With TASK, we obtain for a 2D form of PbAt$_2$ (space group #166) (3 layers) an E$_{vac}$ − E$_{CBM}$ of 3.00 eV.
Calculations on the (110) face of Ga$_2$NP (space group #26) (12.1 Å film) with r²SCAN+D3(BJ)-ATM yield an E$_{vac}$ − E$_{CBM}$ of 3.96 eV.
With LDA, we obtain for the (110) face of aluminium antimonide (space group #136) (13.3 Å film) an E$_{vac}$ − E$_{CBM}$ of 4.44 eV. Experiment gives AlSb (F-43m) an electron affinity of 3.6 eV ((110) face, photoelectric threshold minus the band gap).
Calculations on the (010) surface of Sr2ZnNBi (space group P21/m) (8.4 Å film) with HISS yield an E$_{vac}$ − E$_{CBM}$ of 2.64 eV.
Calculations on bismuth substituting for selenium in a sheet of Si$_2$Se (1 in 16) with r2SCAN (remark: doubtful) yield an E$_{vac}$ − E$_{CBM}$ of 4.62 eV.
With r²SCAN+D3(BJ)-ATM, we obtain for a 2D form of arsenious oxide (space group #4) (1 layer) an E$_{vac}$ − E$_{CBM}$ of 2.12 eV.
Calculations on the (010) face of In$_3$Al$_2$N$_3$P$_2$ (space group #8) (7.2 Å film) with HSEsol yield an E$_{vac}$ − E$_{CBM}$ of 4.00 eV.
With r2SCAN, we obtain for the (100) face of Ni$_5$O$_8$ (space group #12) (4.5 Å film) (remark: not the ground state) an E$_{vac}$ − E$_{CBM}$ of 4.96 eV.